Computed values

MoCuKN2 (P-4m2, no. 115) by GGA-PBE => unit cell dimension a 3.659 Å, lattice constant c 6.262 Å, crystallographic density Dx 4.487 g/cm³, mean NN distance 2.214 Å, shortest Cu nearest-neighbour distance 2.051 Å, maximum distance from Cu to its first-shell neighbors 2.051 Å
VIn6Ge2O9 (I4/mmm, no. 139) by PBE+U => unit cell dimension a 7.397 Å, lattice constant c 10.43 Å
Heusler MnNi2Ge (Fm-3m, no. 225), at 3 GPa by GGA-PBEsol => unit cell dimension a 5.686 Å, crystallographic density Dx 8.852 g/cm³, mean NN distance 2.462 Å, ⟨d⟩ from the Mn site to its 8 NNs 2.462 Å [expt.: MnNi2Ge (L2_1 Heusler, cubic, Fm-3m) at ambient pressure: a = 5.822 Å (300 K, x-ray diffraction)]
Ni3Pd3GeSi2 (P-6, no. 174), at 8 GPa by GGA-PBEsol => unit cell dimension a 6.079 Å, lattice constant c 3.418 Å, crystallographic density Dx 9.476 g/cm³, mean NN distance 2.341 Å, shortest Ni nearest-neighbour distance 2.288 Å, maximum distance from Ni to its first-shell neighbors 2.324 Å
ordered Ga0.5Al1.5O3 (R3, no. 146) by GGA-PBEsol => unit cell dimension a 4.832 Å, lattice constant c 13.12 Å, crystallographic density Dx 4.631 g/cm³, mean NN distance 1.873 Å
GeSi2O6 (C222) by GGA-PBEsol => unit cell dimension a 5.172 Å, cell parameter along the b axis 9.084 Å, lattice constant c 5.695 Å, crystallographic density Dx 2.790 g/cm³, mean NN distance 1.640 Å, shortest Si nearest-neighbour distance 1.623 Å
ordered Pd2Si0.5Ge0.5 (P-6m2, no. 187), at 3 GPa by GGA-PBEsol => unit cell dimension a 4.195 Å, lattice constant c 5.529 Å, crystallographic density Dx 10.37 g/cm³, mean NN distance 2.525 Å, shortest Si nearest-neighbour distance 2.422 Å, maximum distance from Si to its first-shell neighbors 2.422 Å
MnY2P3 (P6_3/mmc, no. 194) by GGA-PBE => unit cell dimension a 8.332 Å, lattice constant c 7.279 Å
HfMg4SiO8 (C2/m, no. 12), +1% uniaxial strain along [010] by GGA-PBE => unit cell dimension a 10.40 Å, cell parameter along the b axis 6.031 Å, lattice constant c 6.022 Å, crystallographic density Dx 4.655 g/cm³, mean NN distance 1.915 Å, shortest O nearest-neighbour distance 1.792 Å
In2AsSb (P-4m2) by r²SCAN => unit cell dimension a 4.481 Å, lattice constant c 6.338 Å, crystallographic density Dx 5.563 g/cm³, mean NN distance 2.715 Å, shortest As nearest-neighbour distance 2.684 Å, maximum distance from As to its first-shell neighbors 2.684 Å
HfSnO3 (R-3, no. 148), -1.5% biaxial strain in the (0001) plane by rev-vdW-DF2 => unit cell dimension a 5.332 Å, lattice constant c 20.75 Å, crystallographic density Dx 6.733 g/cm³, mean NN distance 2.091 Å, shortest O nearest-neighbour distance 2.072 Å, maximum distance from O to its first-shell neighbors 2.165 Å
AlNbTiC (P-6m2, no. 187) by r²SCAN => unit cell dimension a 3.069 Å, lattice constant c 13.87 Å, crystallographic density Dx 5.276 g/cm³, mean NN distance 2.317 Å, shortest Nb nearest-neighbour distance 2.194 Å, maximum distance from Nb to its first-shell neighbors 2.194 Å
Cd2SbI (P-6m2), at 0.5 GPa by GGA-PBEsol => unit cell dimension a 4.238 Å, lattice constant c 7.381 Å, crystallographic density Dx 6.850 g/cm³, mean NN distance 2.995 Å, ⟨d⟩ from the Cd site to its 7 NNs 3.088 Å
HfGeSi4N8 (I-4) by GGA-PBE => unit cell dimension a 6.768 Å, lattice constant c 6.684 Å, crystallographic density Dx 5.159 g/cm³, mean NN distance 1.777 Å, shortest Hf nearest-neighbour distance 2.012 Å, maximum distance from Hf to its first-shell neighbors 2.012 Å
AlInScN3 (P3m1, no. 156) by DFT-LDA => unit cell dimension a 3.099 Å, lattice constant c 7.553 Å, crystallographic density Dx 6.048 g/cm³, mean NN distance 2.155 Å
GdY2O4Cl (P4/mmm), at 3 GPa by GGA-PBE => unit cell dimension a 3.893 Å, lattice constant c 8.780 Å, crystallographic density Dx 5.422 g/cm³, mean NN distance 2.343 Å, ⟨d⟩ from the Gd site to its 8 NNs 2.405 Å